Computed values

As measured, unstrained SrTiO3 (Pm-3m) has a volume of 11.91 Å³/atom (diffraction).
Task: estimate the DFT-r2SCAN result for cubic perovskite SrTiO₃ (ε_[111] = -4.5%, uniaxial).
Answer: V/N 11.7 Å3/atom

Task: estimate the DFT-PBEsol result for In₂O₃ in No. 164 (remark: doubtful).
Answer: m_h* (harmonic average over directions) 1.146 mₑ